Calculated properties

| Crystal | Space group | Case | Method | Volume per atom [Å3/atom] | measured |
|---|---|---|---|---|---|
| Mg3N2 | Pn-3m | nonmagnetic calculation | DFT-r2SCAN | 12.5 | - |
| Au6AlSi | C2/c | - | DFT-r2SCAN | 18.1 | - |
| WRuIr2Pt | P4/nmm | - | DFT-r2SCAN | 14.6 | - |
| MnP-type CoP | - | - | DFT-r2SCAN | 11.3 | volume 11.66 Å³/atom (diffraction) |
| LiMgNbO4 | P4_122 | - | DFT-r2SCAN | 11.2 | - |
| MgWAg2 | Pmma | - | DFT-r2SCAN | 17.1 | - |
| W2NiCu | P-1 | - | DFT-r2SCAN | 13.6 | - |
| ScNi3B | Pm-3m | - | DFT-r2SCAN | 11.7 | - |
| NbAsS5 | C2/m | - | r2SCAN+rVV10 | 21.5 | - |
| NiPtS2 | C2/m | - | r2SCAN+rVV10 | 15.9 | - |
| Th8PaNi18Ir27 | Amm2 | - | DFT-r2SCAN | 16.0 | - |
| Sr3WP4 | P2_1/c | - | r2SCAN+rVV10 | 27.1 | - |
| HgNbSe3 | P1 | - | r2SCAN+rVV10 | 26.3 | - |
| Sn2NbTe6 | P2/m | - | r2SCAN+rVV10 | 31.4 | - |
| Cr2CoGa2 | I4/mmm | - | BEEF-vdW | 12.7 | - |
| MnCu | P4/nmm | - | DFT-r2SCAN | 12.9 | - |